Ti6Mn3TlIn2 (space group Cmmm) was studied in PET-OMat-S (machine-learned potential) (remark: without LO-TO splitting), where its top zone-centre optical mode equals 293 cm^-1.
Within r2SCAN meta-GGA, Al7P2As3Sb2 (space group R3m, rhombohedral) (ε_biax = +3% in the (10-10) plane, all other strains zero) (remark: without LO-TO splitting) is found to have a top zone-centre optical mode of 419 cm^-1.
Si3C2Ge (space group Imm2, orthorhombic) was studied in MACE-MPA-0 (machine-learned potential) (remark: without LO-TO splitting), where its top zone-centre optical mode equals 588 cm^-1.
Within PET-OMAD-S (machine-learned potential), Zr2Sn (space group I4/mmm, tetragonal) (remark: without LO-TO splitting) is found to have a top zone-centre optical mode of 188 cm^-1.
Within DFT-LDA, Rb2SrCdAs2 (space group P-4m2, tetragonal) (remark: without LO-TO splitting) is found to have a top zone-centre optical mode of 205 cm^-1.
Within SevenNet-l3i5 (machine-learned potential), Li2AlF6 (space group P-3m1) (remark: without LO-TO splitting) is found to have a top zone-centre optical mode of 643 cm^-1.
Within HSE06 hybrid DFT, Sc3RhNi2 (space group P4/mmm, tetragonal) (remark: without LO-TO splitting) is found to have a top zone-centre optical mode of 288 cm^-1.
As measured, K3CuC4N4 (R3c) has a highest zone-centre phonon of 2094 cm⁻¹ (polarized infrared spectroscopy). Within DFT (PBEsol), K3CuC4N4 (space group R3c, rhombohedral) (remark: without LO-TO splitting) is found to have a top zone-centre optical mode of 2100 cm^-1.
Within DFT (PBEsol), Sr2CoO2Cl2 (space group I4/mmm, tetragonal) (remark: without LO-TO splitting) is found to have a top zone-centre optical mode of 510 cm^-1.
Experiment gives S (Fddd) at ambient pressure a highest zone-centre phonon of 476.8 cm⁻¹ (vibrational spectroscopy below 20 K). Within r2SCAN+D3(BJ), elemental sulfur (space group Cmcm, orthorhombic) (under 8 GPa) (remark: without LO-TO splitting) is found to have a top zone-centre optical mode of 769 cm^-1.
Cd3Zn2SeSTe3 (space group Cm, monoclinic) was studied in PET-MAD-S 1.6 (machine-learned potential) (remark: without LO-TO splitting), where its top zone-centre optical mode equals 277 cm^-1.
Within r2SCAN meta-GGA, In2Al3As2Sb3 (space group R3m) (remark: without LO-TO splitting) is found to have a top zone-centre optical mode of 359 cm^-1.